crystal, symmetry, case, theory, remark, result, experimental value
Pt2SSe3, -, sheet, r2SCAN+rVV10, doubtful, electron affinity 4.30 eV, -
Ga₄Te₂SeS, "Pm, monoclinic", -, DFT (LDA), -, mean electron effective mass 0.28 m_e, -
RbCs₂F₃, "I4/mmm, tetragonal", (110) in-plane biaxial strain of +1.2%, PBE0@PBE, -, theoretical smallest direct gap 8.047 eV, -
Zr2Ni, I4/mcm, -, DFT-PBE, -, density of states within about 0.2 eV of the Fermi level 1.026 states/eV per atom, -
Ga₃In₄N₆As, "R3m, rhombohedral", -, DFT-PBE, doubtful, density of states within about 0.4 eV of the Fermi level 0.144 states/eV per atom, -
cubic cesium lead chloride, -, (111) in-plane biaxial strain of +1.6%, DFT-PBEsol, -, volume 35.7 Å³/atom, unstrained CsPbCl3 (Pm-3m): volume = 35.22 Å³/atom (diffraction)
K2SrH2Br2, P4/mmm, at 4 GPa, PET-OMAD-S+D3(BJ) (machine-learned potential), without LO-TO splitting, highest zone-center phonon frequency 1532 cm-1, -
AlGa₃O₆, "Cm, monoclinic", (010) in-plane biaxial strain of -1%, DFT-PBEsol, -, "energy relative to the unstrained cell 2.672 meV/atom; mean in-plane stress, positive in tension -3.887 GPa", -
rhombohedral bismuth selenide, "R3̄m, rhombohedral", -, PBE+D3(BJ), -, lattice constant a 4.145 Å; lattice constant c 28.42 Å; density 7.714 g/cm³; mean distance to the nearest neighbour 2.905 Å; shortest distance from Se to its first shell of neighbours 2.865 Å; longest distance from Se to its first shell of neighbours 3.069 Å, "a = 4.14, c = 28.59 Å, density = 7.51 g/cm³ (298 K)"
ReBa₃H₇, "P6₃/mmc, hexagonal", -, PBE0@PBE, -, theoretical smallest direct gap 2.218 eV, -
zinc-blende GaAs, F-43m, +1.5% biaxial strain in the (001) plane, revPBE, -, "energy relative to the unstrained cell 3.198 meV/atom; mean in-plane stress, positive in tension 1.397 GPa", -
Cd₂SeTe, "P3m1, trigonal", -, bond-order (force field), -, elastic constant C44 18.58 GPa; Poisson's ratio (Hill average) 0.319; longitudinal speed of sound in a polycrystal 3.394 km/s; transverse speed of sound in a polycrystal 1.751 km/s; elastic Debye temperature 186.5 K, -